DFT results

Calculations on alpha-Zr2N2S (at 2 GPa) with DFT (PBEsol) yield a volume of 14.1 Å³/atom. In the lab, Zr2N2S (P-3m1) at ambient pressure shows a volume of 14.43 Å³/atom (diffraction).
With optB88-vdW, we obtain for Ag1 Cu1 Ti1 [P3m1, No. 156] a volume of 15.6 Å³/atom.